Simulation summary

TbBeGe (P63/mmc) by phonons alone in r2SCAN, at 300 K -> mean free path of conduction electrons at 300 K with the r2SCAN meta-GGA 7.8 nm
Zn3BeAl8O16 (P63mc), (10-13) surface plane by r2SCAN meta-GGA -> E_surf 1.81 J/m^2
FeWO4 (P2/c) by r2SCAN meta-GGA -> total magnetic moment per atom 0.67 μB per atom
Mo3Mn2GaN (Fd-3m) by revTPSS -> formation energy from the elements -0.27 eV/atom
Lu3TaO7 (C2221) by Boltzmann equation in r2SCAN -> relative coherence contribution to the lattice thermal conductivity at 300 K (BTE, r2SCAN) 29.54 %, ratio of the largest to the smallest principal lattice thermal conductivity at 300 K calculated with r2SCAN 1.5, smallest principal value of the lattice thermal conductivity tensor at 300 K calculated with the r²SCAN functional 1.81 W/(m·K), mean phonon Γ/ω (r2SCAN, 300 K) 4.3 %, r2SCAN BTE lattice thermal conductivity at 300 K, averaged over x, y and z 2.15 W/(m·K)
LaHfO2N oxynitride perovskite by r2SCAN meta-GGA -> total (electronic + ionic) dielectric constant 56.4; vs measured: static permittivity = 30
CsHgScSe3 (Cmcm), gap: HSE06, wavelength: 589, thickness: 500 by r2SCAN with independent particles and HSE06's gap, at long wavelengths -> n(0) (IPA) 2.54, static birefringence Δn (IPA) 0.313
W23Si44Bi8As2 (P4/mmm) by r2SCAN meta-GGA -> formation energy from the elements -0.25 eV/atom
KHI2 (P21/m) by r2SCANh, of the electrons alone, at long wavelengths -> Δn 0.412, refractive index 1.719
NiZr(BO3)2 (R-3) by r2SCAN meta-GGA -> orientationally averaged coefficient of linear thermal expansion α_L at 300 K from fully quasiharmonic r²SCAN calculations 5.8 10⁻⁶/K, degree of cancellation of the positive thermal expansivity contribution by negative-γ phonon modes at T = 300 K (r2SCAN meta-GGA) 1 %
NiSc4N4H (Immm) by r2SCAN meta-GGA -> atomic volume 10.5 A^3/atom
NdYO2(O2) (Cm) by r2SCAN meta-GGA -> density ρ 6.00 g/cc, formation energy with respect to competing phases 15 meV per atom